DFT results

[DFT-PBEsol] Si3GeO8 (C2): shortest distance from Si to its first shell of neighbours = 1.619 Å, longest distance from Si to its first shell of neighbours = 1.631 Å
[vdW-DF-C09] ScNbP2Cl2 (Pm): volume = 18.3 Å³/atom
[PBE+D3(BJ)] LiCH3Se3 (Pna21): volume = 20.1 Å³/atom
[PET-MAD-S 1.6 (machine-learned potential)] Ta3V3GaGe (R3), -0.75% biaxial strain in the (10-10) plane: energy relative to the unstrained cell = 1.356 meV/atom, mean in-plane stress, positive in tension = -1.966 GPa
[SevenNet-l3i5 (machine-learned potential)] Ag3Sb (Pmm2), +3% shear strain between [001] and [010]: energy relative to the unstrained cell = 0.826 meV/atom, shear stress = 0.431 GPa
[DFT-r2SCAN] Ti4V3N7 (C2/m), +2% uniaxial strain along [100]: lattice constant a = 9.947 Å, lattice constant b = 2.936 Å, lattice constant c = 8.917 Å, density = 5.667 g/cm³, mean distance to the nearest neighbour = 2.058 Å, shortest distance from N to its first shell of neighbours = 2.013 Å
[DFT-PBEsol] GaTlSe2 (R-3m): density = 7.615 g/cm³, mean distance to the nearest neighbour = 2.764 Å, lattice constant a = 3.807 Å, lattice constant c = 22.51 Å, mean distance from the Ga site to its 6 nearest neighbours = 2.617 Å; vs experimental value: GaTlSe2 (C2/c): density 6.4 g/cm³
[PET-OMat-S (machine-learned potential)] BaTi2HfO6 (R32), at 6 GPa: volume = 12.1 Å³/atom
[DFT (LDA)] WAsBr (P-6m2): density of states within about 0.2 eV of the Fermi level = 0.769 states/eV per atom
[DFT-PBE] TiHfO4 (Cmmm): formation energy = -3.26 eV/atom; vs experimental value: TiHfO4 (orthorhombic alpha-PbO2 type, disordered, Pbcn): formation enthalpy -2034 kJ/mol (powder, 298 K, oxide-melt solution calorimetry with tabulated oxide enthalpies)
[SevenNet-0 (machine-learned potential)] Ti2C (Fd-3m), -2% biaxial strain in the (001) plane: volume = 13.2 Å³/atom
[DFT-r2SCAN] rock-salt HgTe: volume = 28.3 Å³/atom; vs experimental value: HgTe (F-43m): volume 33.50 Å³/atom (diffraction)